Simulation summary

[HSEsol] AgAl4 (space group R-3m, #166): calculated band gap = 0.00 eV
[PET-OMat-S (machine-learned potential)] CaIn2P2 (space group R-3m, #166) (remark: without LO-TO splitting): highest zone-center phonon = 277 cm-1
[HSE06+D3(BJ)] ZrTiTe4 (space group P2/m), -2% uniaxial strain along [001]: lowest optical phonon at the zone centre (negative if imaginary) = 74.81 cm⁻¹
[M06-SX] 1T-platinum disulfide, at 1.5 GPa: calculated band gap = 0.99 eV [experiment: PtS2 (P-3m1) at ambient pressure: band gap = 0.7 eV (powder, quoted from Hulliger)]
[HISS] La3CuGe3 (space group Imm2, #44), -2% biaxial strain in the (001) plane: volume = 24.3 Å³/atom
[BEEF-vdW] D03 Fe3Ge, -2.4% uniaxial strain along [111]: volume = 11.7 Å³/atom [experiment: unstrained Fe3Ge (P63/mmc): volume = 12.21 Å³/atom (diffraction)]
[PBEsol+D3] CaMgLaGa (space group F-43m, #216): density of states within about 0.2 eV of the Fermi level = 0.570 states/eV per atom, mean Fermi velocity = 3.516 10⁵ m/s
[optB88-vdW] InAlPAs (space group Pmc21): formation energy = -0.42 eV/atom